DFT results

Crystal & Space group & Case & Method & Remark & Result & lab value \\
\hline
ZnNi4Yb & F-43m & - & MACE-MPA-0 (machine-learned potential) & - & volume 13.3 Å³/atom & - \\
InScSe2 & P63/mmc & - & vdW-DF-cx & doubtful: the gap is so narrow that the bands may be crossed or inverted & calculated smallest direct gap 0.779 eV & - \\
GaAl3As2BiSb & Cm & - & PBEsol & without LO-TO splitting & highest zone-center phonon frequency 346 cm-1 & - \\
corundum-type indium sulfide & - & (10-10) plane strained biaxially by -0.5% & r2SCAN & - & volume 22.2 Å³/atom & unstrained In2S3 (R-3c): volume = 21.83 Å³/atom (diffraction) \\